Simulation summary

crystal & symmetry & experiment & theory & result \\
\hline
NaYBeF$_6$ & No. 174 & - & HSE06 & calculated E$_g$ (direct) 9.16 eV \\
Cs$_2$CaMgF$_6$ & No. 225 & - & HSE06 & calculated E$_g$ (direct) 9.63 eV \\
LiCuO & No. 139 & - & HSE06 & calculated E$_g$ (direct) 3.06 eV; ρ 4.19 g/cm3; ΔE vs. competing phases -17 meV/atom \\
InAlSb2 & P-4m2 & - & HSE06 & calculated E$_g$ (direct) 1.17 eV \\
CsTaSe$_5$ & No. 4 & - & HSE06 & calculated E$_g$ (direct) 1.32 eV \\
Mo$_3$S$_2$Cl$_6$ & No. 8 & - & PBEsol & calculated E$_g$ (direct) 0.34 eV \\
stibnite-type BiSbSe$_3$ & - & - & HSE06 & calculated E$_g$ (direct) 1.47 eV \\
Tl$_2$MnPdF$_6$ & No. 123 & - & HSE06 & calculated E$_g$ (direct) 3.06 eV; ρ 7.12 g/cm3 \\
GeS$_2$ & No. 137 & - & rev-vdW-DF2 & calculated E$_g$ (direct) 1.11 eV \\
Si$_4$BiAs$_5$ & No. 164 & - & HSE06 & calculated E$_g$ (direct) 1.38 eV \\
BaO$_2$H$_2$(O$_2$) & No. 2 & - & r2SCAN & calculated E$_g$ (direct) 2.88 eV \\
YFe(BO$_3$)$_2$ & No. 148 & - & PBE & calculated E$_g$ (direct) 1.06 eV \\
Rb$_2$SnI$_6$ & No. 225 & - & r2SCAN+rVV10 & calculated E$_g$ (direct) 0.18 eV \\
NaCl-type CsBr & - & CsBr (Pm-3m): band gap 7.3 eV & HSE06 & calculated E$_g$ (direct) 5.57 eV \\
CsLaF$_4$ & No. 99 & - & HSE06 & calculated E$_g$ (direct) 8.18 eV \\
Eu$_2$BrF$_3$ & No. 164 & - & r2SCAN+rVV10 & calculated E$_g$ (direct) 0.81 eV \\